Q: What does BEEF-vdW give for MnPtSe4 (C2/m) (remark: doubtful: it relaxed to a cell whose proportions differ from the given one's by over 8%)?
A: The magnetic moment is 0.50 μB per atom.

Task: estimate the r2SCAN result for ScLiIn2 (P4/mmm).
Answer: ΔHf -0.49 eV atom⁻¹

Q: What does r2SCAN give for FeCoIn (I4mm) (remark: without LO-TO splitting)?
A: The highest Γ-point phonon frequency is 267 cm^-1.

Task: estimate the LDA result for Ru2As3P (Pm).
Answer: mean atomic volume 16.0 Å³/atom

Task: estimate the HSE06 result for Pd4Cu3Sn2 (C2/m) (-2% biaxial strain in the (100) plane).
Answer: mean atomic volume 14.8 Å³/atom

Q: What does PET-MAD-S 1.6 (machine-learned potential) give for L12 Pt3Sn (under +3.6% shear between [110] and [001])?
A: The strain energy is 4.426 meV atom⁻¹ and the shearing stress (τ) is 2.452 GPa.

Task: estimate the MS1 result for Rb2MnI6 (Fm-3m) (in the K2MnI6 lattice).
Answer: largest on-site spin moment 3.339 μB

Q: What does TM give for Mg2Pt9Ir (P4/mmm)?
A: The D(E) averaged from about 0.4 eV below to about 0.4 eV above EF is 0.951 states/eV per atom.

In experiments on CuGa0.5Cr0.5O2 (alloy, rhombohedral delafossite, R-3m), the band gap is 2.86 eV (film, 10 K, UV-Vis transmittance).
Q: What does HSE06 give for Cu2CrGaO4 (P-3m1) (spin spiral with a rotation angle of 120°)?
A: The calculated band gap is 2.85 eV.

Q: What does MACE-MPA-0 (machine-learned potential) give for Au4Cu3Li (I4/mmm)?
A: The lowest optical phonon frequency at Γ (imaginary shown as negative) is 64.79 cm^-1.

Q: What does PBEsol+DMFT give for Ag4Co3IrTe8 (R-3m)?
A: The largest long-lived d-shell local moment in the paramagnetic state is 0.128 μB, the max. instantaneous d moment is 1.314 μB and the effective mass enhancement is 1.158.

Task: estimate the rSCAN result for Sr2BiSbO6 (R-3) (at 12 gigapascals).
Answer: hole effective mass mh* harmonically averaged over directions 1.030 m_0

Q: What does LDA give for Cd2Zn4SeTe5 (P3m1) (remark: doubtful: the gap is so narrow that the bands may be inverted)?
A: The effective mass of electrons is 0.06 m_0.

Q: What does N12 give for Zn4Sb2S (I4/mmm)?
A: The mean atomic volume is 21.5 Å³/atom.

Task: estimate the r2SCAN+D4 result for CaBiF6 (C2/m).
Answer: D(E) averaged from about 0.2 eV below to about 0.2 eV above EF 0.569 states/eV per atom

Task: estimate the rev-vdW-DF2 result for TiS3 (P21/m) (under +1.8% shear between [100] and [010]) (remark: doubtful: the gap is so narrow that the bands may be inverted).
Answer: effective mass of electrons 0.86 m_0